r2SCAN gives Zn4NiAuGa2 [P4/mmm] a mass per unit volume of 9.143 g/cm^3, a mean NN distance of 2.526 angstrom, an a of 4.820 angstrom, a lattice parameter c of 5.133 angstrom and an average Au-site bond length (10 nearest neighbors) of 2.713 angstrom.

BLYP predicts that trigonal ordered Cd0.125Zn0.875O [P3m1] has an average volume per atom of 13.3 Å³/atom.

r²SCAN+D3(BJ) gives cubic Li3GaN2 [Ia-3] an ε∞ (isotropic average) of 4.747, a directionally averaged long-wavelength refractive index of 2.179 and a ne − no of 0.000.

r2SCAN predicts that orthorhombic B5Al3PSb7 [Pmm2] (under uniaxial strain of -2.4% in the [100] direction) has an average volume per atom of 20.9 Å³/atom.

r2SCAN predicts that a two-dimensional (2D) nanosheet of MgCl2 (biaxial in-plane strain ε = -0.5%) has an ionization potential of 8.62 eV.

WC gives monoclinic Be2Ge2P3Sb [C2] a me* of 0.32 m_e.

MACE-MPA-0 (machine-learned potential) gives trigonal Sc2GeS [P3m1] (remark: without LO-TO splitting) a maximum zone-center phonon frequency (no LO-TO splitting) of 295 cm⁻¹.

PBEsol predicts that tetragonal Co2Pt2PdNi [P4mm] (+1.5% biaxial strain parallel to (001), zero out-of-plane strain) has an average DOS within approximately ±0.2 eV of the Fermi level of 1.162 states/eV per atom, a spin polarisation in the vicinity of the Fermi level of -63.76 %, a maximum local spin moment of 1.933 Bohr magnetons and a ⟨σ∥⟩ (tension positive) of 7.495 GPa.

r2SCAN predicts that RhCo3Ag3Cu [P-4m2] (-2.25% biaxial strain in the (110) plane) has a net magnetization of 0.83 μ_B/atom.

PBEsol gives orthorhombic Ga6AsP5 [C222] (under uniaxial strain of -0.8% in the [010] direction) a strain-induced change in total energy of 0.430 meV per atom and a uniaxial stress σ (positive in tension) of -0.757 GPa.

r2SCAN predicts that CaMgCo2Si2 [P-3m1] (at 9 GPa) has a net magnetization of 0.17 μ_B/atom.

PBEsol predicts that monoclinic SiO2 [P2_1/c] (-2.25% biaxial strain parallel to (100), zero out-of-plane strain) (remark: without LO-TO splitting) has a maximum zone-center phonon frequency (no LO-TO splitting) of 1242 cm⁻¹. Experiment gives unstrained SiO2 (rutile (stishovite), P42/mnm) a highest zone-centre phonon of 967 cm⁻¹ (Raman scattering).

TM predicts that tetragonal CoAg6Al [P4/mmm] has a net magnetization of 0.00 μ_B/atom.

HSE06 predicts that monoclinic RbNaZnTe2 [C2/c] has an average volume per atom of 36.0 Å³/atom.

PBEsol gives orthorhombic UO3 [P2_12_12_1] (+3.6% shear, axes [100] and [010]) a static εr of 27.4.

TASK gives Al2S3 [I41md] (on the lattice of Al2Se3) a me* of 0.46 m_e.

PET-OMat-S (machine-learned potential) gives TiMnRh2 [Pmmm] a heat of formation of -0.56 eV per atom.

LDA predicts that tetragonal XeF2 [I4/mmm] has an average volume per atom of 18.4 Å³/atom.

vdW-DF-cx gives Zr2S3Se [Fmm2] (at 16 GPa) an average DOS within approximately ±0.2 eV of the Fermi level of 0.439 states/eV per atom.

MACE-MPA-0 (machine-learned potential) predicts that CdZnO2 [P3m1] (+1% uniaxial strain along [1-100]) has a strain-induced change in total energy of 0.370 meV per atom and a uniaxial stress σ (positive in tension) of 0.809 GPa.

HSE06 gives orthorhombic RbMg3CdP3 [Pmm2] (with the lattice vectors of CsMg3CdP3) a calculated min. direct gap of 2.224 eV.

HSE06 predicts that rhombohedral TlScF6 [R-3] (remark: doubtful: it relaxed to a cell whose proportions differ from the given one's by over 8%) has an average volume per atom of 17.2 Å³/atom.

HSE06 gives rhombohedral Li2AgAsI6 [R-3] (pressurized to 6 GPa) a calculated min. direct gap of 2.689 eV and a direction-averaged hole mass mh (harmonic mean) of 0.470 m_e.

MACE-MPA-0 (machine-learned potential) gives trigonal Nb6PdGa [P3] a polycrystalline shear modulus in the Voigt-Reuss-Hill approximation of 64.96 GPa, an isotropic Young's modulus in the Voigt–Reuss–Hill (VRH) scheme of 169.7 GPa, a frequency of the highest optical mode at Γ in the computed cell of 192.9 cm⁻¹, a relative energy E_rel (reference: Pm-3 ordering) of -11.25 meV per atom, a Poisson's ratio (Voigt–Reuss–Hill average) of 0.306 and a longitudinal wave speed cL in a polycrystal of 5.171 km s⁻¹.